Computed values

Task: estimate the r2SCAN result for TiSi2N4 (P-3m1).
Answer: density 3.64 g cm⁻³, formation energy with respect to competing phases 101 meV/atom and cohesive energy of the solid 6.06 eV/atom

Q: What does an optimally tuned hybrid (PBE-based, with a spin-orbit correction) give for ZnSn3O7 (P-1)?
A: The calculated Eg,dir − Eg,fund (OT hybrid functional) is 0.04 eV.

Q: What does r2SCAN give for Ag3Mg6ZnAl2Te12 (I-42m)?
A: The density is 4.56 g cm⁻³, the formation energy with respect to competing phases is 38 meV/atom, the cohesive energy of the solid is 2.97 eV/atom and the N(EF) is 0.42 per eV per atom.

Q: What does r2SCAN give for PdCu2Al3 (P-3m1)?
A: The ΔEf is -0.45 eV/atom.

Task: estimate the PBEsol result for the TaCoSi (112) surface (Pnma) (no spin).
Answer: surface formation energy 2.89 J m⁻²

Task: estimate the HSE06 result for beta-tantalum oxynitride (P2_1/c).
Answer: magnetic moment 0.00 Bohr magnetons per atom

Q: What does r2SCAN give for Ti2PSe2 (P63/mmc)?
A: The density is 4.75 g cm⁻³, the formation energy with respect to competing phases is 26 meV/atom, the cohesive energy of the solid is 4.84 eV/atom and the N(EF) is 0.48 per eV per atom.

Q: What does r2SCAN give for the (150) face of scandium digermanide (ScGe2) (Cmcm)?
A: The surface formation energy is 1.11 J m⁻².

Task: estimate the r2SCAN result for MoCoGe (F-43m).
Answer: ΔEf 0.01 eV/atom

Task: estimate the r2SCAN result for MnAl4 (Im-3m).
Answer: G-modulus 60 GPa and elastic modulus 144 GPa

Task: estimate the r2SCAN result for the BaSr3Cu12O16 (013) surface (Immm) (remark: may be polar).
Answer: surface formation energy 0.90 J m⁻²

Q: What does r2SCAN+rVV10 give for Sr3AlN3 (Cmce)?
A: The calculated E_gap is 1.63 eV.

Q: What does r2SCAN give for RhIr2 (Immm)?
A: The G-modulus is 215 GPa and the elastic modulus is 535 GPa.

Q: What does PBEsol give for Nb2RuIrAu2 (P2/m)?
A: The B0 is 214 GPa.

Task: estimate the r2SCAN result for karrooite (magnesium dititanate).
Answer: G-modulus 79 GPa and elastic modulus 207 GPa
In the lab, it shows a Young's modulus of 250 GPa (298 K).

Task: estimate the r2SCAN result for Fe4CoSb4 (I4/m).
Answer: volume 18.9 Å^3/atom

Task: estimate the r2SCAN result for Pd4B (P4_122).
Answer: density 10.65 g cm⁻³, formation energy with respect to competing phases 6 meV/atom, cohesive energy of the solid 4.76 eV/atom and N(EF) 0.32 per eV per atom

Task: estimate the the study of adsorption in HSE06+D4 (starting from r2SCAN's structures) result for the (11-20) surface of Zn2TeSe (R3m).
Answer: HSE06-D4 adsorption energy of CO -0.37 eV

Task: estimate the r2SCAN result for Zr8GeSi7 (Cm).
Answer: magnetic moment 0.00 Bohr magnetons per atom

Task: estimate the r2SCAN+rVV10 result for Ag16MgCd7Si8Te8Se24 (Cm) (no spin).
Answer: volume 26.5 Å^3/atom

Task: estimate the r2SCAN result for Hf2Hg (I4/mmm).
Answer: volume 21.5 Å^3/atom

Task: estimate the PBEsol result for the (10-14) surface of Zr3Pd2N2 (R-3m).
Answer: work function Φ 3.46 eV

Task: estimate the r2SCAN result for Mn3TiN4 (Pm-3m).
Answer: site magnetic moment (max.) 3.36 μB, μ0M 0.55 T, magnitude of the spin polarisation P at the Fermi energy 1 % and FM stabilisation energy against the most favourable competing order -63 meV per magnetic atom

Task: estimate the r2SCAN+U result for Fe7CrMo12O48 (R3).
Answer: ΔEf -1.88 eV/atom

Q: What does a fit to the RPA's screening (on r2SCAN's bands) give for SiSeS (P2_1/c)?
A: The inverse screening length μ is 1.22 Å⁻¹.

Task: estimate the r2SCAN result for the KCuTiS3 (130) surface (Cmcm).
Answer: ionization energy 4.51 eV

Task: estimate the r2SCAN+D4 result for lithium dihydrogen arsenate (LiH2AsO4) (Pna2_1).
Answer: B0 37 GPa

Q: What does r2SCAN give for FeAl (P4/mmm)?
A: The volume is 12.8 Å^3/atom.
Experimentally, FeAl (Pm-3m) has a volume of 12.32 Å³/atom (diffraction).

Q: What does HSE06 give for La2Hf3O9 (P-3c1)?
A: The calculated smallest direct gap is 5.69 eV.

Task: estimate the r2SCAN result for Pd2GeIrTe2 (Pnma).
Answer: G-modulus 40 GPa and elastic modulus 108 GPa

Task: estimate the the study of doping limits (r2SCAN, against HSE06's band edges) result for BaMg2Sb2 (P-3m1).
Answer: p-type dopability limit above the valence band edge -0.17 eV and depth of the n-type pinning level below the bottom of the conduction band -0.51 eV

Task: estimate the DD-r2SCANH with spin-orbit coupling result for CuScS2 (C2/m).
Answer: difference between the lowest direct and fundamental band gaps (E_dir − Eg) in DD-r2SCANH 0.00 eV